How well do first-principles methods describe Cs2PoI6 (Fm-3m)?

### Volume
| source | value | notes |
|---|---|---|
| experiment | 45.52 Å³/atom | diffraction |
| r2SCAN+D3(BJ) | 46.18 Å³/atom | calculated |
| r2SCAN+D3(BJ)-ATM | 46.48 Å³/atom | calculated |
| PBEsol | 44.66 Å³/atom | calculated |
| PET-MAD-S 1.6 (machine-learned potential) | 47.42 Å³/atom | calculated |
| r2SCAN | 48.01 Å³/atom | calculated |
| TM | 44.96 Å³/atom | calculated |
| optB88-vdW | 47.2 Å³/atom | calculated |
| N12 | 48.68 Å³/atom | calculated |
| rev-vdW-DF2 | 45.53 Å³/atom | calculated |
| r2SCAN+rVV10 | 45.48 Å³/atom | calculated |
| BLYP+D3(BJ) | 45.71 Å³/atom | calculated |
| GAM | 51.6 Å³/atom | calculated |
| HSE06 | 49.04 Å³/atom | calculated |

### Lattice constant a
| source | value | notes |
|---|---|---|
| experiment | 11.698 Å | cubic |
| experiment | 11.79 Å | - |
| r2SCAN | 12 Å | calculated |
| HSE06 | 12.09 Å | calculated |